We ran DFT (r2SCAN) on Ba2RuOF6 (space group Cc) and found that its theoretical energy gap is 0.18 eV.
We ran r²SCAN+rVV10 on ThTe2I2 (space group C2/m) and found that its theoretical energy gap is 0.99 eV.
When PZO (space group Cm) is calculated with DFT (r2SCAN), the theoretical energy gap is 3.08 eV.
We ran DFT (r2SCAN) on Pb2(BO3)Br (space group P321) and found that its theoretical energy gap is 3.70 eV. Experiment gives it a band gap of 3.33 eV (UV absorption edge).
When Ca4Mn3O3(BO3)3(CO3) (space group P6_3) is calculated with r²SCAN+U, the theoretical energy gap is 1.80 eV.
When germanium monoselenide (space group R-3m) is calculated with r²SCAN+rVV10, the theoretical energy gap is 0.00 eV. Measurements on GeSe (Pnma) find a band gap of 1.2 eV (optical).
We ran DFT (r2SCAN) on fluorite-type cobalt disilicide (space group Fm-3m) and found that its theoretical energy gap is 0.00 eV.
When CaB4O6F2 (space group P-1) is calculated with DFT (r2SCAN), the theoretical energy gap is 6.50 eV.
When CrMo2Se2S4 (space group R3m) is calculated with r²SCAN+rVV10, the theoretical energy gap is 0.27 eV.
We ran DFT (r2SCAN) on TiAsTe (space group Immm) and found that its theoretical energy gap is 0.00 eV.
When NaPdZr2F11 (space group C2/m) is calculated with DFT (r2SCAN), the theoretical energy gap is 2.63 eV.
When monoclinic potassium holmium tungstate is calculated with DFT (r2SCAN) (remark: 4f levels left out), the theoretical energy gap is 4.09 eV.